crystal; symmetry; system; method; calculated Eg [eV]; measured
CFN; I4mm; pressure: 4 GPa; HSE06+D3; 7.66; -
K2PdF3I; Amm2; -; r2SCAN; 0.52; -
TiNi2Al5; P2/m; -; r2SCAN; 0.00; -
monoclinic CBr4; C2/c; at 8 GPa; HSE06+D3(BJ); 3.39; -
Mg3Nb2O8; C2/m; -; HSE06; 6.09; -
CsTl2TaSe4; I-42m; -; rVV10; 2.19; -
Au5Sn; R32; +1.5% (0001) biaxial strain; optB88-vdW; 0.00; unstrained Au5Sn (R32): band gap = 0 eV (a metal, no gap)
niobium monoxide; Pm-3m; under uniaxial strain of +1.5% in the [111] direction; MN12-SX; 0.00; unstrained NbO (Pm-3m): band gap = 0 eV (a metal, no gap)